Simulation summary

Calculations on a sheet of HfTiMoS6 with HSE06 yield a computed E_g of 0.00 eV.
With PBEsol, we obtain for Pb2HfZrO6 (space group No. 99) ((100)-plane biaxial strain: -1%) (remark: doubtful) a hole effective mass m_h* harmonically averaged over directions of 0.545 m_e.
Calculations on Ti4C3N (space group No. 166) with PBEsol yield an a of 3.023 Å, a unit-cell edge length c of 29.58 Å, a theoretical density of 5.139 g/cm^3, an average nearest-neighbor distance of 2.122 Å, a minimum first-shell coordination distance d_min of N of 2.147 Å and a maximum distance from N to its first-shell neighbors of 2.147 Å.
With GFN1-xTB (tight binding), we obtain for BN (space group Fmm2) an average volume per atom of 9.3 Å³ per atom. Experimentally, BN (F-43m) has a volume of 5.91 Å³/atom (diffraction).
Calculations on Ti5Al2C3 MAX phase ((0001)-plane biaxial strain: +1.5%) with PBEsol yield a D(E) averaged from about 0.2 eV below to about 0.2 eV above E_F of 0.311 states/eV per atom, a strain-induced change in total energy of 6.693 meV/atom and a mean in-plane stress σ_∥ (positive = tensile) of 5.541 GPa.
With PBEsol, we obtain for Mg2HgSn2S5 (space group No. 139) (remark: doubtful) a D(E) averaged from about 0.2 eV below to about 0.2 eV above E_F of 0.186 states/eV per atom.
Calculations on AgIn2 (space group No. 139) (at 1.5 GPa) with PBE yield an average volume per atom of 22.5 Å³ per atom. In experiments on AgIn2 (I4/mcm) at ambient pressure, the volume is 22.17 Å³/atom (diffraction).
Calculations on CaCd2As2 (space group P-3m1) (-1.5% biaxial strain in the (0001) plane) with PBE0 yield a computed minimum direct band gap of 1.500 eV.
With HSE06@PBE, we obtain for KNaGeAs2 (space group No. 46) ((001)-plane biaxial strain: -0.5%) a computed minimum direct band gap of 1.380 eV.
Calculations on Ge3SiO8 (space group No. 148) ((0001)-plane biaxial strain: -1.2%) with PBEsol yield a frequency of the lowest Γ-point optical mode (negative values denote imaginary frequencies) of 175.6 cm⁻¹, an average high-frequency dielectric constant of 5.020 and a n_avg (long-wavelength limit, mean over directions) of 2.240.
With HSE06@PBE, we obtain for Al6P5As (space group P3m1) (+1% biaxial strain in the (0001) plane) a computed E_g of 2.06 eV.
Calculations on GeScSb3S7 (space group No. 156) with optB86b-vdW yield a hole effective mass m_h* harmonically averaged over directions of 0.993 m_e.
With optB88-vdW, we obtain for ZrSSe (space group No. 10) a computed minimum direct band gap of 0.644 eV.
Calculations on layered hexagonal AlN (space group P63/mmc) (started as P63/mmc) with GW (G₀W₀@PBE) yield a computed E_g of 4.75 eV. In the lab, AlN (P63mc) shows a band gap of 5.9 eV.
With PBE, we obtain for GaAl2N3 (space group P3m1) (-1% biaxial strain in the (0001) plane) an average volume per atom of 10.8 Å³ per atom.
With MACE-MPA-0+D3(BJ) (machine-learned potential), we obtain for Sc2InAl2N5 (space group No. 139) an average volume per atom of 10.6 Å³ per atom.
Calculations on rutile IrO2 ((001)-plane biaxial strain: +0.75%) with PBEsol yield an a of 4.518 Å, a unit-cell edge length c of 3.149 Å, a theoretical density of 11.58 g/cm^3, an average nearest-neighbor distance of 1.968 Å, a minimum first-shell coordination distance d_min of Ir of 1.968 Å and a maximum distance from Ir to its first-shell neighbors of 1.996 Å. As measured, unstrained IrO2 (P42/mnm) has a density of 11.7 g/cm³. As measured, unstrained IrO2 (rutile, P42/mnm) has a = 4.499, c = 3.155 Å.
With PBE, we obtain for C15 YIr2 (space group Fd-3m) a computed E_g of 0.00 eV. Measurements on it find a band gap of 0 eV (a metal, no gap).
Calculations on A-type Gd2O3 (-4.5% axial strain along [1-100] at fixed cross-section) with rigid-ion Morse (force field) (remark: without LO-TO splitting) yield a highest optical phonon frequency at Γ of 526 cm⁻¹. In experiments on unstrained Gd2O3 (Ia-3), the highest zone-centre phonon is 569 cm⁻¹ (powder, Raman).
Calculations on Fe3PtNi8 (space group No. 47) ((100)-plane biaxial strain: +3%) with PBEsol yield a D(E) averaged from about 0.4 eV below to about 0.4 eV above E_F of 0.941 states/eV per atom, a spin polarization near the Fermi level of -55.15 %, a largest atomic spin magnetic moment of 2.915 Bohr magnetons and a mean in-plane stress σ_∥ (positive = tensile) of 6.910 GPa.
Calculations on Cd2SeS (space group No. 115) ((001)-plane biaxial strain: +1.5%) with SevenNet-0 (machine-learned potential) (remark: without LO-TO splitting) yield a highest optical phonon frequency at Γ of 224 cm⁻¹.
Calculations on InSb3Te6 (space group No. 8) (+3.6% [001]/[010] shear strain) with PBE+D3(BJ) yield a D(E) averaged from about 0.2 eV below to about 0.2 eV above E_F of 0.104 states/eV per atom, a strain-induced change in total energy of 2.610 meV/atom and a shear component of the stress tensor of 0.746 GPa.
Calculations on BaCaTi2O6 (space group No. 6) with HSE06 yield a computed minimum direct band gap of 3.752 eV.
Calculations on Cd3Ga2SnO8 (space group No. 8) with PBE0@PBE yield a computed minimum direct band gap of 2.549 eV.
Calculations on NaGe5 (space group P-421m) (+2% uniaxial strain along [110]) with r2SCAN yield an average volume per atom of 20.9 Å³ per atom.
With r2SCAN+D3(BJ), we obtain for SnPtS2Se2 (space group No. 156) (uniaxial strain ε = -1.2% along [1-100]) a computed E_g of 0.60 eV.
Calculations on AuI (space group No. 138) with LDA yield a hole effective mass m_h* harmonically averaged over directions of 0.467 m_e.
Calculations on Ru4Co (space group R-3m) (+2.4% biaxial strain in the (0001) plane) with PET-OMat-S (machine-learned potential) yield an average volume per atom of 13.8 Å³ per atom.
Calculations on W9Zr (space group P-6m2) with PET-MAD-S 1.6 (machine-learned potential) yield a frequency of the lowest Γ-point optical mode (negative values denote imaginary frequencies) of -43.81 cm⁻¹.
Calculations on Hf5S6Se4 (space group No. 8) ((001)-plane biaxial strain: -2%) with PBE+D3(BJ) yield a strain-induced change in total energy of 9.581 meV/atom and a mean in-plane stress σ_∥ (positive = tensile) of -3.404 GPa.
With PBE0, we obtain for TiGe2O6 (space group C2) (+2.25% biaxial strain in the (001) plane, other dimensions held) a computed E_g of 6.74 eV.
With HSE06, we obtain for a nanosheet of SnGeSe2 (biaxially strained in plane by +1.2%) (remark: doubtful) a conduction band minimum below the vacuum level of 3.54 eV.